[DFT-r2SCAN] InTl2KBr4 [P2/m, #10]: V/N = 36.8 Å³ per atom
[DFT-r2SCAN] Cd4MgSeTe4 [Imm2, #44]: V/N = 33.4 Å³ per atom
[PET-MAD-S 1.6 (machine-learned potential)] AlTlZnSe3Te [P1, #1]: V/N = 27.8 Å³ per atom
[r²SCAN+SOC] ZnPt3V2 [P4/mmm, #123], -0.75% uniaxial strain parallel to [001]: V/N = 14.0 Å³ per atom
[DFT-PBEsol] Zn2YSi [Amm2, #38]: V/N = 17.4 Å³ per atom
[DFT-HSE06] Cu2BeCl4 [I-42m, #121], under 16 GPa: V/N = 15.6 Å³ per atom
[MACE-MPA-0 (machine-learned potential)] GaAlPt4Fe4 [P2/m, #10]: V/N = 14.0 Å³ per atom
[DFT-HSE06] CsNO3 [Pmmn, #59]: V/N = 18.5 Å³ per atom; vs observed: CsNO3 (P31): volume = 17.70 Å³/atom (diffraction)
[r²SCAN+rVV10] ZnCu2SiSe2Te2 [C2, #5]: V/N = 23.4 Å³ per atom
[SevenNet-0 (machine-learned potential)] Al3In2As3P2 [Imm2, #44]: V/N = 24.4 Å³ per atom
[MACE-MPA-0 (machine-learned potential)] Nb2TaN3 [P63mc, #186]: V/N = 12.8 Å³ per atom
[DFT-PBEsol] AlInCaCl5F [P1, #1]: V/N = 25.4 Å³ per atom
[PET-OMAD-S (machine-learned potential)] TaMg2N3 [C2/c, #15]: V/N = 12.2 Å³ per atom
[DFT-PBEsol] Al6PAs5 [P-4m2], at 3 GPa: V/N = 21.7 Å³ per atom
[r²SCAN-L] Cu2NiNb [P4mm, #99]: V/N = 13.1 Å³ per atom
[PET-OMAD-S (machine-learned potential)] Ag2Rb2SeTe [P-6m2, #187]: V/N = 31.1 Å³ per atom
[DFT-PBEsol] GaInV4C2 [P-6m2, #187]: V/N = 12.3 Å³ per atom
[DFT-PBEsol] Ga2PAs [Pmc21]: V/N = 21.3 Å³ per atom
[DFT-HSE06] Sr4GeSI2 [P2/m, #10]: V/N = 35.8 Å³ per atom
[DFT (LDA)] Mg2SrP2 [P-3m1, #164], +2.4% uniaxial strain parallel to [0001]: V/N = 22.6 Å³ per atom
[DFT-PBEsol] SnHgAg2Te4 [I-42m, #121]: V/N = 32.9 Å³ per atom
[DFT-PBEsol] GaSrSb [P3m1, #156]: V/N = 28.4 Å³ per atom
[DFT-r2SCAN] PdRhHf4 [P4/mmm, #123]: V/N = 18.9 Å³ per atom
[WC] zircon VScO4: V/N = 11.6 Å³ per atom; vs observed: volume = 11.72 Å³/atom (diffraction)